According to r²SCAN, MnZrO3 (R3c) (+0.75% biaxial strain in the (0001) plane) has a magnetic moment of 0.0 μB/atom.
According to PBEsol, CrCoPt2 (P4/mmm) (+4.5% biaxial strain in the (001) plane) (remark: doubtful) has a magnetic moment of 0.3 μB/atom.
At the EV93 level, MoMnAs (P4/nmm) (-1.5% uniaxial strain along [100]) shows a magnetic moment of 0.0 μB/atom.
According to PBEsol, Sc3Mn2IrSnGe2 (Amm2) (+1.5% uniaxial strain along [010]) has a magnetic moment of 0.6 μB/atom.
According to HISS, HfVPtS6 (Cm) has a magnetic moment of 0.1 μB/atom.
According to r²SCAN, AgLiMnAsTe4 (I-4) has a magnetic moment of 0.5 μB/atom.
At the rVV10 level, TiCr2S6 (C2/m) (+0.75% uniaxial strain along [010]) shows a magnetic moment of 0.5 μB/atom.
At the optB86b-vdW+U+SOC level, Gd2CN2O2 (P-3m1) shows a magnetic moment of 2.0 μB/atom.
In the lab, unstrained PuSb (Fm-3m) shows a saturation moment per atom of 0.335 μB (magnetization along the easy [100] axis). According to mBEEF, NaCl-type PuSb (+2.25% biaxial strain in the (001) plane, other dimensions held) has a magnetic moment of 2.5 μB/atom.
According to LDA, IrCo3 (Pm-3m) has a magnetic moment of 0.7 μB/atom.
When MnSe2 (P-3m1) is measured, the saturation moment per atom is 1.3 μB (monolayer, film, approximate, MBE-grown on GaSe-seeded GaAs). At the rev-vdW-DF2 level, MnSe2 (P-3m1) (spins parallel) shows a magnetic moment of 0.9 μB/atom.
At the HSE06 level, Rb3ErV2O8 (P-3m1) (remark: not the ground state) shows a magnetic moment of 0.2 μB/atom.
At the PBEsol level, Mo2IrCo5 (Amm2) (+0.75% shear strain between [010] and [100]) shows a magnetic moment of 0.2 μB/atom.
According to r²SCAN+rVV10, Zr2Ti2Fe2As3 (Imm2) has a magnetic moment of 0.5 μB/atom.
At the PBEsol level, Ni6ZnIn (P-6m2) shows a magnetic moment of 0.2 μB/atom.
At the optPBE-vdW level, BaTiRuO6 (P-31c) shows a magnetic moment of 0.2 μB/atom.
According to HSE06, Cu2MnGeS4 (I-42m) has a magnetic moment of 0.6 μB/atom.
According to PBEsol, CrRh5 (Cmmm) has a magnetic moment of 0.1 μB/atom.
At the LDA level, V3NiO8 (Cm) shows a magnetic moment of 0.2 μB/atom.
According to OFR2, PtFe6Ni7 (P4/mmm) (at 1.5 GPa) has a magnetic moment of 1.5 μB/atom.
At the PBEsol level, CrAuSe4 (P2/m) (spins parallel) shows a magnetic moment of 0.5 μB/atom.
At the r²SCAN level, MnAu5 (Pmmn) (+2.4% biaxial strain in the (100) plane) shows a magnetic moment of 0.7 μB/atom.
At the HSE06 level, Sn2CrTe6 (C2/m) shows a magnetic moment of 0.3 μB/atom.
According to vdW-DF-cx, Pd4Co3Sn2 (C2/m) has a magnetic moment of 0.5 μB/atom.